rhombohedral CaRb$_2$Se$_2$O$_8$ [R$\bar{3}$m], lattice parameters set to Rb$_2$PbSe$_2$O$_8$ values
functional: revTPSS
conduction-band effective mass: 0.51 m_e

MgCdHg2Te4 [R3m]
functional: HSE06
volume: 34.9 A^3/atom

tetragonal ZnPt$_2$CaGe [P4/nmm]
functional: r2SCAN
volume: 18.5 A^3/atom

rhombohedral Hg$_3$Cd$_2$S$_5$ [R3m]
functional: PBEsol
volume: 25.2 A^3/atom

rhombohedral Pb$_4$MgS$_3$Se$_2$ [R3m]
functional: SCAN+rVV10
volume: 32.0 A^3/atom

wolframite-type NiMoO4 [P2/c], at 20 GPa
functional: PBEsol
highest spin moment of any atom: 1.333 Bohr magnetons
expt.: NiMoO4 (C2/m) at ambient pressure: ordered moment = 1.62 μB (for Ni, 1.5 K, neutron powder diffraction)

HfSnS2Se2 [P2/m]
functional: SevenNet-0 (machine-learned potential)
remark: doubtful: it includes the strain energy of another functional's geometry
E$_f$: -0.92 eV/atom

rhombohedral Sc$_4$Se$_3$Te$_3$ [R$\bar{3}$m], +1.5% (0001) biaxial strain, out-of-plane dimension fixed
functional: rev-vdW-DF2
theoretical lowest direct bandgap: 0.972 eV